Q: What does r2SCAN meta-GGA give for Ga3N2As (space group P3m1)?
A: The cell volume per atom is 14.7 A^3/atom.

Task: estimate the OFR2 result for LaTiRh₂Zn (space group I-4m2).
Answer: cell volume per atom 18.6 A^3/atom

Task: estimate the r²SCAN+D3(BJ) result for Pt₆AgSb (space group Fm-3m).
Answer: cell volume per atom 15.8 A^3/atom

Task: estimate the PET-OMat-S (machine-learned potential) result for KTaO3 (space group Pm-3m).
Answer: cell volume per atom 13.1 A^3/atom
In the lab, KTaO3 (Pm-3m) shows a volume of 12.69 Å³/atom (298 K, diffraction).

Q: What does mBEEF give for TaCo2Al (space group Fm-3m) (-1.5% uniaxial strain along [110])?
A: The cell volume per atom is 12.7 A^3/atom.

Q: What does DFT (PBEsol) give for rock-salt barium oxide (space group Fm-3m)?
A: The cell volume per atom is 20.7 A^3/atom.

Task: estimate the DFT (PBEsol) result for SrYAu₂Zn₂ (space group C2/m).
Answer: cell volume per atom 22.2 A^3/atom

Q: What does DFT (PBEsol) give for ScAl₃N₄ (space group Pm) (+2% biaxial strain parallel to (100))?
A: The cell volume per atom is 11.5 A^3/atom.

Task: estimate the PET-MAD-S 1.6 (machine-learned potential) result for CaAuN (space group P4₂/mmc).
Answer: cell volume per atom 17.6 A^3/atom

Task: estimate the PBEsol+D3(BJ) result for BaLuO6I (space group P312) (+1% biaxial strain in the (0001) plane).
Answer: cell volume per atom 16.4 A^3/atom

Q: What does MS-PBEl give for Y₃AgAl₃Si₂ (space group P-62m)?
A: The cell volume per atom is 20.0 A^3/atom.

Task: estimate the r2SCAN meta-GGA result for Rb2NaAuO (space group P4/mmm).
Answer: cell volume per atom 28.6 A^3/atom

Task: estimate the AM05 result for Zn₂Mg₂SeTe₃ (space group R3m).
Answer: cell volume per atom 29.2 A^3/atom

Task: estimate the HSE06 hybrid DFT result for LuAu2In (space group Fm-3m).
Answer: cell volume per atom 20.4 A^3/atom
When it is measured, the volume is 19.84 Å³/atom (diffraction).

Task: estimate the r²SCAN+SOC result for ZnIn₄N₄S (space group R3m) (-1% biaxial strain parallel to (0001)).
Answer: cell volume per atom 16.1 A^3/atom

Task: estimate the DFT (PBEsol) result for CdHgSTe (space group Pmm2).
Answer: cell volume per atom 29.4 A^3/atom

Task: estimate the HSE06 hybrid DFT result for GaVO4 (space group I-4) (remark: doubtful: two programs disagree under PBEsol).
Answer: cell volume per atom 20.8 A^3/atom

Task: estimate the PET-OMAD-S (machine-learned potential) result for ZrSi₂C₃ (space group Pmm2).
Answer: cell volume per atom 12.2 A^3/atom

Task: estimate the PET-OMAD-S (machine-learned potential) result for BaSrPd4Sn4 (space group P-1).
Answer: cell volume per atom 23.9 A^3/atom

Q: What does DFT (PBEsol) give for SrAgSn₃ (space group I4mm)?
A: The cell volume per atom is 27.4 A^3/atom.

Task: estimate the PET-OMat-S+D3(BJ) (machine-learned potential) result for sulfur dioxide (space group P2₁2₁2₁).
Answer: cell volume per atom 17.7 A^3/atom
Measurements on SO2 (Aea2) find a volume of 18.45 Å³/atom (143 K, diffraction).

Task: estimate the MACE-MPA-0 (machine-learned potential) result for arsenic trioxide (space group P31c) (under 10 GPa pressure).
Answer: cell volume per atom 12.6 A^3/atom
Measurements on As2O3 (P21/c) at ambient pressure find a volume of 16.34 Å³/atom (298 K, diffraction).

Q: What does N12 give for Rb₂SiCl₆ (space group Fm-3m)?
A: The cell volume per atom is 27.7 A^3/atom.

Q: What does DFT (PBEsol) give for L10 MnRh (space group P4/mmm)?
A: The cell volume per atom is 13.3 A^3/atom.
Experiment gives it a volume of 13.75 Å³/atom (diffraction).